We ran SevenNet-0 (machine-learned potential) on CdGePAs (Cc) (remark: without LO-TO splitting) and found that its ω_max(Γ) is 334 cm-1.
We ran PBEsol on Nb substituting for Ti (site 1 of 2) in D024 TiPd3 (P63/mmc) (1 in 12) and found that its average DOS within approximately ±0.4 eV of the Fermi level is 0.535 states/eV per atom.
We ran HISS on Hf substituting for Nb in KSrNb2O6F (Immm) (1 in 8) and found that its calculated largest energy gap near the Fermi level is 3.031 eV, its calculated energy separation between the highest filled and lowest empty states is 1.006 eV and its maximum local spin moment is 0.796 μB.
When Cd substituting for Ag in PtAgBi6 (R-3) (1 in 4) is calculated with r2SCAN, the unit-cell edge length a is 6.991 angstrom, the c-axis length is 16.68 angstrom, the average bond length at the dopant site (6 nearest neighbors) is 3.057 angstrom and the relative change in volume per atom is 1.050 %.
We ran SevenNet-l3i5 (machine-learned potential) on substitutional Al on the Ga site in GaPt2Ti (Pmmn) (1 in every 8 substituted) and found that its energy of substitution is -0.7 eV.
We ran MS0 on a neutral Sc-on-In antisite in In2Zr9Sc (P4/mmm) (cell size N_atoms = 24) and found that its average DOS within approximately ±0.4 eV of the Fermi level is 1.144 states/eV per atom.
We ran HSE06 on Co2CuAs2O8(001) (P-1) (d_slab = 12.4 Å) and found that its CBM depth below vacuum is 5.2 eV.
We ran r2SCAN on Nb2ScB6(10-10) (P6/mmm) (d_slab = 13.9 Å) and found that its surface energy is 3.6 J m-2.
When Fe2Ge(001) (I4/mmm) (d_slab = 11.6 Å) is calculated with r2SCAN, the average nearest-neighbour interatomic distance is 2.471 angstrom, the film thickness measured between the outermost atomic centers is 9.976 angstrom and the minimum distance between any two atoms is 2.434 angstrom.
When AlScAgLiSe4 (I-4) is calculated with PBEsol, the formation energy per atom is -1.0 eV atom⁻¹.
When ordered In0.5Al1.5NP (Pm) is calculated with r2SCAN, the unit-cell edge length a is 5.889 angstrom, the unit-cell parameter b is 3.496 angstrom and the c-axis length is 6.190 angstrom.
We ran r2SCAN on a neutral Mg vacancy defect (11-fold site) in Zn4Mg6Sr (P-6m2) (cell size N_atoms = 33) and found that its average DOS within approximately ±0.4 eV of the Fermi level is 0.387 states/eV per atom.
When a freestanding sheet of ordered Sn0.5Ge0.5Se0.625Te0.375 (Pm) (1 ML) is calculated with MS1 (remark: doubtful: the cells may differ in a second way, such as a distortion that only some of them made, so their differences needn't come from the stated change), the calculated VBM–CBM gap is 0.6 eV.
We ran MN15 on a neutral K vacancy defect (site 1 of 2) in FeKSSe (P2) (cell size N_atoms = 48) (remark: doubtful: the k-mesh, or the interpolation on it, may be too coarse) and found that its calculated largest energy gap near the Fermi level is 1.880 eV and its total magnetic moment per cell is 1 μB.
We ran PBEsol on Sc2S (P4/nmm) and found that its average DOS within approximately ±0.4 eV of the Fermi level is 0.793 states/eV per atom.
We ran PBEsol+DMFT on the (11-20) surface of RuCoNi2 (P-6m2) (3.8 Å film) and found that its calculated VBM–CBM gap is 0.0 eV.
When B substituting for C in V3GaC (Cmcm) (1 in 6) is calculated with r²SCAN+SOC, the energy of substitution is 0.9 eV.
We ran GAM on InTiHf3(001) (Cmcm) (d_slab = 6.5 Å) and found that its work function φ is 3.8 eV.
When MnAsSe2S2 (P-1) is calculated with mBEEF, the average DOS within approximately ±0.4 eV of the Fermi level is 0.226 states/eV per atom, the spin polarization near the Fermi level is -1.25 % and the maximum local spin moment is 3.090 μB.
We ran r2SCAN on A15 GaNb3 and found that its crystallographic density Dx is 8.416 g/cc, its average nearest-neighbour interatomic distance is 2.657 angstrom, its unit-cell edge length a is 5.161 angstrom and its average distance d_avg from Ga to the 12 nearest atoms is 2.885 angstrom. In the lab, it shows a = 5.171 Å (A15).
We ran PBEsol on Se substituting for Ga in wurtzite GaP (P63mc) (4.17% Se) and found that its calculated largest energy gap near the Fermi level is 0.613 eV and its calculated energy separation between the highest filled and lowest empty states is 0.000 eV. As measured, GaP (P63mc) has a band gap of 2.19 eV (nanostructure, film, 10 K, photoluminescence excitation).
We ran r²SCAN+SOC on WTa5C6 (C2/m) (remark: doubtful) and found that its average DOS within approximately ±0.4 eV of the Fermi level is 0.344 states/eV per atom.
When a freestanding sheet of AlInSe3 (R3m) (2 layers thick) is calculated with r²SCAN+D3(BJ) (remark: doubtful), the CBM depth below vacuum is 6.5 eV.
When Al3In3N5As (Cm) is calculated with PET-OMat-S (machine-learned potential), the vt (polycrystal) is 3.097 km s⁻¹ and the θD^el is 418.7 K.
When a neutral In-on-Al antisite (site 2 of 5) in Al5In2AsSb6 (Imm2) (28-atom simulation cell, with respect to the elemental phases) is calculated with r²SCAN+D3(BJ) (remark: doubtful: it includes the strain energy of another functional's geometry), the formation energy E_f is 0.0 eV.
We ran optB88-vdW on In3GaSe4 (Pm-3m) (remark: doubtful) and found that its GH is 21.47 GPa, its VRH-averaged elastic modulus E is 56.59 GPa, its excess enthalpy over a mechanical mixture of Fm-3m InSe and Fm-3m GaSe is 6.373 meV per atom, its ν (Hill average) is 0.318, its vL (polycrystal) is 3.663 km s⁻¹ and its vt (polycrystal) is 1.892 km s⁻¹.
We ran optB88-vdW on a neutral Ag-on-Al antisite (site 3 of 6) in NiAgCu2Al6 (Cm) (30-atom cell, from the pure elements) (remark: doubtful: it includes the strain energy of another functional's geometry) and found that its formation energy E_f is 0.2 eV.
We ran PBEsol on a neutral Sn vacancy (next to 2 Mg and 10 Sn) in MgSn5 (P-62m) (36-atom cell, Mg-rich) and found that its formation energy E_f is 0.5 eV.
When Nb2PtAl3 (P63/mmc) is calculated with PET-MAD-S 1.6 (machine-learned potential), the atomic volume is 16 Å^3/atom.
When BiIr2AsS2 (P21) is calculated with r2SCAN, the vt (polycrystal) is 2.891 km s⁻¹ and the θD^el is 363.5 K.
When substitutional Cl on the O site (site 1 of 3) in HfCaGeO5 (C2/c) (1 in every 20 substituted) is calculated with HSE06, the calculated largest energy gap near the Fermi level is 4.814 eV and the calculated energy separation between the highest filled and lowest empty states is 0.000 eV.
We ran SOGGA on a thin film exposing the (110) face of GaCuY2 (~7 Å thick, outermost Ga replaced by Al) and found that its work function φ is 3.7 eV.